Simulation summary

| Compound | Symmetry | expt. | Method | Volume [Å³ per atom] |
|---|---|---|---|---|
| Ba2IrZn | Amm2 | - | DFT (r2SCAN) | 31.6 |
| RbTlPuSe3 | P21/m | - | r2SCAN+rVV10 | 31.6 |
| Y2Ru2Ir3B4 | Fmmm, orthorhombic | - | DFT (r2SCAN) | 13.7 |
| Ca4PdAg3 | Pmm2, orthorhombic | - | DFT (r2SCAN) | 25.9 |
| KSb(CO3)2 | C2/c, monoclinic | - | DFT (r2SCAN) | 15.1 |
| K2NpF8 | I4/mmm, tetragonal | - | r2SCAN+U | 19.3 |
| β-Mg3As2 | - | Mg3As2 (Pn-3m): volume 22.70 Å³/atom (diffraction) | DFT (r2SCAN) | 21.2 |
| Y8ZnP3Te4 | R-3m, rhombohedral | - | r2SCAN+rVV10 | 26.0 |
| FrSb2Te4 | P-1, triclinic | - | r2SCAN+rVV10 | 37.6 |
| Y2Re3Al | P6_3/mmc, hexagonal | - | DFT (r2SCAN) | 18.6 |
| RbAlP2S7 | C2, monoclinic | - | r2SCAN+rVV10 | 23.8 |
| BaNiIrP2 | I-4m2, tetragonal | - | DFT (r2SCAN) | 19.3 |
| Ca2Pd3GeSi4 | P-4m2, tetragonal | - | DFT (r2SCAN) | 17.6 |
| La2Pd3AgGa4 | P-4m2 | - | DFT (r2SCAN) | 20.0 |
| Sc3NiGe3 | C2/m, monoclinic | - | DFT (r2SCAN) | 17.6 |
| C11H8AgN5O3 | P-1, triclinic | - | r2SCAN+rVV10 | 9.9 |
| Na3TcF8 | Pm-3m, cubic | - | DFT (r2SCAN) | 11.8 |
| Mn2Rh3Pt3 | Pmmm, orthorhombic | - | DFT (r2SCAN) | 14.3 |
| Fr2K3H5 | C2/m | - | r2SCAN+rVV10 | 26.7 |
| Ac6TcO12 | R-3, rhombohedral | - | DFT (r2SCAN) | 17.6 |
| HgNb2Te4 | P3m1, trigonal | - | r2SCAN+rVV10 | 29.2 |
| Cs2NaCrH6 | P-3m1, trigonal | - | DFT (r2SCAN) | 19.6 |
| AgInGa2Cl8 | P-3, trigonal | - | r2SCAN+rVV10 | 26.0 |
| Sr2Pt6GaB | R-3m, rhombohedral | - | DFT (r2SCAN) | 18.5 |
| Mn4GaSiC2 | P-6m2, hexagonal | - | DFT (r2SCAN) | 10.8 |
| Na2CoPd2O6 | C2/m | - | r2SCAN+U | 11.8 |
| Rb3Y2HfS6 | C2/m, monoclinic | - | r2SCAN+rVV10 | 25.5 |
| Tl3Mn2GeCl9 | P-3m1, trigonal | - | r2SCAN+U+rVV10 | 25.8 |
| HfZr2Pd4As4 | Pm, monoclinic | - | DFT (r2SCAN) | 18.1 |
| Zr2Cu3 | P4/nmm, tetragonal | - | DFT (r2SCAN) | 16.1 |
| Ba2RhPd3In4 | P-4m2 | - | DFT (r2SCAN) | 24.4 |
| LaYB12 | P4/mmm, tetragonal | - | DFT (r2SCAN) | 10.0 |